Calculated properties

tetragonal Ga2BeS4 [I-42m] | r2SCAN | E_form: -0.95 eV atom⁻¹
rhombohedral Ba2PI [R-3m] | r2SCAN+rVV10 | density: 4.50 g/cm3 | energy above the lowest-energy combination of other phases: -84 meV atom⁻¹ | cohesive energy (E_coh): 4.07 eV atom⁻¹ [observed: density = 4.48 g/cm³ (anti-α-NaFeO2 type)]
rhombohedral Sr2PBr [R-3m] | r2SCAN+rVV10 | mean atomic volume: 31.3 Å^3/atom
rhombohedral Ca2PI [R-3m] | r2SCAN+rVV10 | density: 3.38 g/cm3 | cohesive energy (E_coh): 4.00 eV atom⁻¹
rhombohedral Ca2SbI [R-3m] | HSE06 | computed band gap: 1.73 eV
wurtzite-derived Zn2PN3 | r2SCAN | mean atomic volume: 10.4 Å^3/atom
rhombohedral Sr2SbCl [R-3m] | r2SCAN+rVV10 | mean atomic volume: 33.9 Å^3/atom
tetragonal Ag2SrGe2 [I4/mmm] | r2SCAN | total magnetic moment per atom: 0.00 μ_B/atom
monoclinic In2AgSe3I [Cm] | r2SCAN+rVV10 | density: 5.46 g/cm3 | energy above the lowest-energy combination of other phases: 10 meV atom⁻¹ | cohesive energy (E_coh): 3.13 eV atom⁻¹
rhombohedral LuTlTe2 [R-3m] | DD-r2SCANH with spin-orbit coupling | computed band gap: 1.05 eV
orthorhombic Ga2Rh5As [Pbam] | r2SCAN | density: 10.85 g/cm3 | energy above the lowest-energy combination of other phases: 12 meV atom⁻¹ | cohesive energy (E_coh): 5.02 eV atom⁻¹ | density of states at the Fermi level: 0.67 per eV per atom
Ca2BiCl [R-3m], gap: HSE06, wavelength: 589, thickness: 500 | r2SCAN+rVV10 with independent particles and HSE06's gap | independent-particle electronic dielectric constant: 7.13
tetragonal Sn2Ag2Sr [I4/mmm] | r2SCAN | mean atomic volume: 25.7 Å^3/atom [observed: volume = 25.58 Å³/atom (diffraction)]
orthorhombic Rh5LaSi2 [Immm] | r2SCAN | computed band gap: 0.00 eV
orthorhombic RhSb [Pnma] | r2SCAN | total magnetic moment per atom: 0.00 μ_B/atom
vacancy-ordered double perovskite cesium hexabromohafnate | r2SCAN+rVV10 | E_form: -1.93 eV atom⁻¹ [observed: formation enthalpy = -1793 kJ/mol (298 K)]